Computed values

Calculations on the (111) surface plane of L12 VPt3 (film 9.0 angstroms in thickness) with LDA (VWN) yield a DOS within ~0.2 eV of E_F of 1.243 states/eV per atom, a spin polarization ratio near the Fermi energy of 57.36 % and a maximum local spin moment of 1.036 μ_B.
With HSE06@PBE, we obtain for the (11-20) surface plane of wurtzite AlAs (film 10.0 angstroms in thickness) a valence band maximum below the vacuum level of 5.9 eV. Experiment gives AlAs (F-43m) an ionisation energy of 6 eV.
Calculations on intermetallic HgSn3 (space group P63/mmc) with PET-OMAD-S (machine-learned potential) yield a mean atomic volume of 26 Å3/atom.
Calculations on cubic BaSnO3 with WC yield a Hill shear modulus of 99.14 GPa, an E_Hill of 241.9 GPa, an elastic constant C11 of 282.5 GPa, an elastic constant C12 of 74.96 GPa, an elastic constant C44 of 96.16 GPa and a Poisson's ratio (Voigt–Reuss–Hill average) of 0.220. Experiment gives it a shear modulus of 99.9 GPa (polycrystal, 95% dense, ultrasonic pulse-echo), a Young's modulus of 244 GPa (ceramic, 298 K, 95% dense) and a Poisson's ratio of 0.221 (polycrystal, 95% dense, ultrasonic pulse-echo).